Simulation summary

Task: estimate the DFT-HSE06 result for tetragonal Zn3S2F2 (I-4m2).
Answer: calculated direct gap Eg^dir 3.69 eV

Q: What does DFT-PBEsol give for the H_i defect in trigonal Pd9B (P-31m)?
A: The binding energy Eb of one inserted H atom is 0.40 eV, the effective volume of one added hydrogen atom is 2.5 Å3 and the change in total magnetization of the cell upon insertion of one H atom is 0.00 μB.

Q: What does HSE06 defect energies with mass action give for tantalum-doped WS2 with a dopant concentration of 10^19.25 cm⁻³, annealed at 425 °C after growth at 800 °C, an anion share of 0.7 and a hydrogen partial pressure of 10^−3.5 bar (remark: hydrogen from H2 or its compound with the anion, whichever gives it the lower chemical potential; in holes, at the solubility limit)?
A: The common logarithm of the doping limit per cubic centimetre is 20.52.

Task: estimate the DFT-HSE06 result for tetragonal InAlCl4 (I4_1/a).
Answer: calculated bandgap 4.80 eV

Q: What does our DFT code (PBEsol) give for BN: monolayer hexagonal BN with 1 B, 1 F and 1 O added, and 2 N removed, structure e18076?
A: The energy relative to the starting structure is -0.36 eV.

Q: What does DD-RSH-CAM with spin-orbit coupling give for tetragonal Mg4ZnO5 (I4/m)?
A: The calculated bandgap is 7.16 eV.

Q: What does our DFT code (PBEsol) give for SiC: 4H-SiC with 4 C and 1 H added, structure 4216fd?
A: The energy relative to the starting structure is -0.28 eV.

Experiment gives Ti3Al (P63/mmc) a formation enthalpy of -100 kJ/mol.
Task: estimate the DFT-r2SCAN result for Ti3Al (P63/mmc).
Answer: enthalpy of formation -0.30 eV atom⁻¹

Q: What does HSE (32% exact exchange) give for Sn in Al30Ga18N48 at −1% strain?
A: The mixing energy with respect to the strain-free binaries is 25 meV per cation.

Task: estimate the r2SCAN+rVV10 result for tetragonal Bi2OS2 (P4/nmm).
Answer: enthalpy of formation -0.79 eV atom⁻¹

Experiment gives Re3As7 (Im-3m) a volume of 16.55 Å³/atom (diffraction) and a formation enthalpy of -22.8 kcal/mol (298 K).
Task: estimate the DFT (LDA) result for Re3As7 (Im-3m) (compare: mixture).
Answer: LDA equilibrium volume 16.46 Å^3/atom and LDA formation energy -0.130 eV atom⁻¹

Task: estimate the DFT-r2SCAN result for the (1 1 2) facet of tetragonal AcInGe (I4_1md).
Answer: γ_surf 0.61 J m⁻²

Task: estimate the DFT-r2SCAN result for monoclinic CoSb2 (P21/c).
Answer: atomic volume 20.1 Å^3/atom

Q: What does DFT-r2SCAN give for Si: silicon with 1 B and 1 Sb added, and 4 Si removed, structure 0d8457?
A: The energy relative to the starting structure is -2.12 eV.

Task: estimate the DFT-r2SCAN result for tetragonal SrNiN (P4_2/mmc).
Answer: calculated density 5.36 g/cm^3 and E_coh 4.38 eV atom⁻¹

Q: What does DFT (LDA) give for tetragonal CdP2O6 (I-4)?
A: The net magnetic moment μ is 0.00 μB per atom.

Q: What does DFT-HSE06 give for TlTcO4 (I41/a)?
A: The calculated bandgap is 3.16 eV.

Task: estimate the LDA against the same structure result for Li3P (Fm-3m) (compare: structure).
Answer: LDA energy above the lower-energy polymorph in the trial report 17 meV per atom

Q: What does r2SCAN+rVV10 give for monoclinic Cs8S11 (Pm)?
A: The atomic volume is 34.5 Å^3/atom.

Task: estimate the r2SCAN+D4 result for the (1 0 0) facet of cubic Cu3TaTe4 (P-43m) (terminated at a different atomic plane) (remark: may be polar).
Answer: γ_surf 0.64 J m⁻²

Task: estimate the DFT-r2SCAN result for rhombohedral Hg2Zr5N4 (R-3m).
Answer: density of states at the Fermi level 0.288 per eV per atom

Task: estimate the DFT-PBE result for a surface of Si–CH2–Si dimers terminated by F (left) and CH3 (right), strained by +1 percent.
Answer: strain and steric energy 0.51 eV per dimer and ionisation energy 4.34 eV

Task: estimate the DFT-r2SCAN result for tetragonal RbYO2 (I-42d).
Answer: calculated bandgap 3.61 eV

Q: What does DFT-r2SCAN give for the H_i defect in hexagonal LaNi2 (P6/mmm)?
A: The binding energy Eb of one inserted H atom is 0.24 eV, the effective volume of one added hydrogen atom is 1.3 Å3 and the change in total magnetization of the cell upon insertion of one H atom is 0.00 μB.

Task: estimate the an independent-particle absorption spectrum (r2SCAN+rVV10, shifted to HSE06's gap) result for ScAlCO (P63mc) (gap: HSE06, wavelength: 589, thickness: 500).
Answer: calculated offset of the absorption edge above Eg 1.31 eV, spread of the absorption onset energy E_onset between polarisations 0.16 eV, optical absorption coefficient α at 589 nm 0.00 per μm, maximum theoretical power conversion efficiency (PCE) of a solar absorber layer 500 nm thick 0.7 %, n at 589 nm 2.72 and birefringence at a wavelength of 589 nm 0.295

Q: What does DFT-HSE06 give for monoclinic SbO(AsO4) (C2/c)?
A: The calculated direct gap Eg^dir is 4.00 eV.

Q: What does DFT-r2SCAN give for monoclinic PbTiO4 (P2_1/c)?
A: The enthalpy of formation is -2.08 eV atom⁻¹.

Q: What does a learned potential, on a structure that the potential relaxed and DFT didn't give for tetragonal Ni4ZnSb2 (P4_2/mnm)?
A: The V_MLIP (MLIP-relaxed geometry, not DFT-relaxed) is 15.00 Å^3/atom, the MLIP formation energy (MLIP-relaxed structure, no DFT relaxation) is -0.181 eV atom⁻¹ and the MLIP energy above competing phases (MLIP-relaxed structure, no DFT relaxation) is 115 meV per atom.

Task: estimate the DFT-HSE06 result for cubic Cu4ZrS4 (P-43m).
Answer: calculated direct gap Eg^dir 2.97 eV

In the lab, CaRh3B2 (P6/mmm) shows a volume of 12.98 Å³/atom (diffraction).
Q: What does DFT-r2SCAN give for hexagonal CaRh3B2 (P6/mmm)?
A: The atomic volume is 13.0 Å^3/atom.

Task: estimate the VASP (PBEsol) result for 10^19.3 cm⁻³ Tl-doped SnSe from growth at 490 °C and anion share 1 (remark: in holes, at the solubility limit).
Answer: common logarithm of the doping limit per cubic centimetre 20.87

Q: What does DFT-r2SCAN give for the (0 0 1) facet of tetragonal BaRh4Al2P2 (I4/mmm)?
A: The γ_surf is 0.73 J m⁻².